- SnSr₂I₆ in P-3m1, #164: HSE theoretical electronic band gap 2.4 eV
- WS₂ in C2/m, #12: GGA-PBE theoretical electronic band gap 0.0 eV; vs experimental value: WS2 (phase not stated): band gap = 1.4 eV (n-type, approximate value)
- MgSO4 in I-4: HSE theoretical electronic band gap 7.4 eV
- Ge₂HS₄Cl in P1, #1: HSE theoretical electronic band gap 3.8 eV
- Cd₃AsI₃ in Pm, #6: HSE theoretical electronic band gap 1.8 eV
- Na2PdTe2 in Immm: HSE theoretical electronic band gap 0.3 eV
- Ba₂H₅P₃O₁₀ in P1, #1: HSE theoretical electronic band gap 7.6 eV
- hcp ScH₃ in P6₃/mmc, #194: r²SCAN theoretical electronic band gap 0.0 eV
- BiAg₂Cs in I4₁/amd, #141: GGA-PBEsol theoretical electronic band gap 0.0 eV
- CoSrSi in P4/nmm, #129: r²SCAN theoretical electronic band gap 0.0 eV
- PdS₂Br₆ in P-1, #2: HSE theoretical electronic band gap 2.3 eV
- Cs3AuO in P63/mmc: HSE theoretical electronic band gap 2.5 eV
- TaMgRbO₄ in P2₁/m, #11: HSE theoretical electronic band gap 4.9 eV
- CaK₂Si₄ in R3m, #160: HSE theoretical electronic band gap 1.7 eV
- rokühnite (FeCl₂·2H₂O): r2SCAN+rVV10 theoretical electronic band gap 1.1 eV
- Sn₉Rb₂Cs₂ in Imm2, #44: GGA-PBE theoretical electronic band gap 1.2 eV
- Cs2TlPBr6 in Fm-3m: HSE theoretical electronic band gap 1.2 eV
- TiBaS₃ in C222₁, #20: HSE theoretical electronic band gap 0.6 eV; vs experimental value: TiBaS3 (hexagonal room-temperature phase, P63cm): band gap = 0.3 eV (300 K, scanning tunnelling spectroscopy)
- YSI in Pmmn: DD-r2SCANH with spin-orbit coupling theoretical electronic band gap 4.1 eV
- Cs₂S₂ in P-62m, #189: HSE theoretical electronic band gap 2.6 eV
- AcOF in R-3m, #166: HSE theoretical electronic band gap 5.4 eV
- Gd₄KO₂N₃ in P6₃/mmc, #194: r²SCAN theoretical electronic band gap 0.5 eV
- TlLuS2 in R-3m: r2SCAN+rVV10 theoretical electronic band gap 1.4 eV
- LiLaBi2 in P4/nmm: r²SCAN theoretical electronic band gap 0.0 eV
- CaTc2Si2 in I4/mmm: r²SCAN theoretical electronic band gap 0.0 eV
- antifluorite ReK₂Br₆: HSE06+D3 theoretical electronic band gap 2.4 eV
- Hf₂SrBaN₄ in P4mm, #99: r2SCAN+rVV10 theoretical electronic band gap 1.7 eV
- Rb₂SbBrCl₄ in I4mm, #107: DD-RSH-CAM with spin-orbit coupling theoretical electronic band gap 5.4 eV
- ReTiSr₂O₆ in P4/mmm, #123: HSE theoretical electronic band gap 2.4 eV
- BiRbO₃ in Cmcm, #63: r2SCAN+rVV10 theoretical electronic band gap 1.0 eV
- CdI2-type ZrS₂: GGA-PBE theoretical electronic band gap 1.1 eV; vs experimental value: band gap = 1.68 eV (C6, indirect)
- LiLuO2 in R-3m: HSE theoretical electronic band gap 6.0 eV